{"compound": "GaSn₄I₆Br₃Cl₄", "space_group": "No. 147", "method": "HSE06+D3", "volume [Å³ per atom]": 38}
{"compound": "Sr₃Te₂S", "space_group": "No. 164", "method": "r2SCAN+rVV10", "ΔEf [eV atom⁻¹]": -2.2}
{"compound": "Mg3TeSe2", "space_group": "P-3m1", "system": "(01-11) surface", "method": "r2SCAN", "surface energy per unit area [J m⁻²]": 0.4}
{"compound": "Zn₂AuScO₄", "space_group": "No. 164", "method": "r2SCAN", "volume [Å³ per atom]": 13}
{"compound": "In₆As₂Se₅S", "space_group": "No. 1", "method": "r2SCAN+rVV10", "rigidity modulus [GPa]": 17, "Young's modulus [GPa]": 43}
{"compound": "Zn₂SbI", "space_group": "No. 122", "system": "(101)-oriented surface", "method": "r2SCAN+rVV10", "remark": "perhaps lowered by a distortion", "surface energy per unit area [J m⁻²]": 0.5}
{"compound": "ordered Sn₀.₁₂₅Si₀.₈₇₅", "space_group": "No. 215", "method": "HSE06", "calculated band gap [eV]": 0.7}
{"compound": "Be2Si3CN4", "space_group": "Cmc21", "method": "HSE06", "volume [Å³ per atom]": 9}
{"compound": "BaCa4Te5", "space_group": "P63/mmc", "method": "r2SCAN+rVV10", "ΔEf [eV atom⁻¹]": -1.9}
{"compound": "CuInSi2P4", "space_group": "I-4", "method": "r2SCAN", "crystal density [g cm⁻³]": 3.81, "ΔE vs. competing phases [meV/atom]": -5, "cohesive energy per atom [eV atom⁻¹]": 3.95}
{"compound": "MgVO₂", "space_group": "No. 13", "method": "r2SCAN", "rigidity modulus [GPa]": 118, "Young's modulus [GPa]": 290}
{"compound": "NaCu₆O₈", "space_group": "No. 225", "method": "r2SCAN", "total magnetic moment per atom [μB/atom]": 0.2}
{"compound": "PbCu₇Mn₄AlGe₃Se₁₆", "space_group": "No. 1", "method": "r2SCAN", "total magnetic moment per atom [μB/atom]": 0.0}
{"compound": "BeB₂ON₂", "space_group": "No. 36", "method": "DD-RSH-CAM", "calculated band gap [eV]": 8.9}
{"compound": "Sc4Mg3CdSb4Te4", "space_group": "P4/mmm", "method": "r2SCAN+rVV10", "ΔEf [eV atom⁻¹]": -0.9}
{"compound": "ThHf₂O₆", "space_group": "No. 12", "method": "r2SCAN", "crystal density [g cm⁻³]": 8.69, "ΔE vs. competing phases [meV/atom]": 62, "cohesive energy per atom [eV atom⁻¹]": 7.84}
{"compound": "Ca5O(PO4)3", "space_group": "P63/m", "method": "r2SCAN", "total magnetic moment per atom [μB/atom]": 0.0}
{"compound": "TiO₂ (titanium(IV) oxide)", "space_group": "No. 42", "measured": "TiO2 (P42/mnm): formation enthalpy = -3.261 eV/atom (298 K, CODATA review of thermochemical data)", "method": "r2SCAN", "ΔEf [eV atom⁻¹]": -3.3}
{"compound": "Cd₉Te₇Se₂", "space_group": "No. 115", "method": "r2SCAN+rVV10", "bulk elastic modulus [GPa]": 42}
{"compound": "YV₃O₉", "space_group": "No. 15", "method": "r2SCAN", "bulk elastic modulus [GPa]": 28}
{"compound": "Li₄Mg₂Mn₂Sc₃AlO₁₂", "space_group": "No. 5", "method": "r2SCAN+U", "bulk elastic modulus [GPa]": 147}
{"compound": "Hf₉Pd₄Au", "space_group": "No. 123", "system": "Oᵢ", "method": "r2SCAN", "single-atom oxygen binding energy in the host [eV]": 5.26, "change in cell volume induced by one extra oxygen atom [Å3]": 9.0, "change in total magnetic moment of the cell on adding one O atom [Bohr magnetons]": 0.00}
{"compound": "Ti3Fe9Al4", "space_group": "P4/mmm", "system": "(102) surface", "method": "r2SCAN", "surface energy per unit area [J m⁻²]": 2.2}
{"compound": "half-Heusler HfCoSb", "method": "r2SCAN", "crystal density [g cm⁻³]": 10.89, "ΔE vs. competing phases [meV/atom]": -258, "cohesive energy per atom [eV atom⁻¹]": 5.24}